Simulation summary

With HSE06@PBE, we obtain for an isolated sheet of WSSe (R3m, rhombohedral) (2 monolayers) a calculated band gap E_g of 1.56 eV. In experiments on WSSe (R3m), the optical gap is 1.77 eV (film, 1 layer, 295 K, micro-photoluminescence peak). With r2SCAN meta-GGA, we obtain for Sc2O2Se (I4/mmm, tetragonal) a calculated band gap E_g of 1.54 eV. With HSE06 hybrid DFT, we obtain for AlN(110) (F-43m, cubic) (9.3 Å thick) a calculated band gap E_g of 3.90 eV. As measured, bulk AlN (zincblende, F-43m) has a band gap of 5.4 eV (indirect). With vdW-DF-cx, we obtain for Zr2N(001) (P42/mnm, tetragonal) (4.9 Å thick) a calculated band gap E_g of 0.00 eV.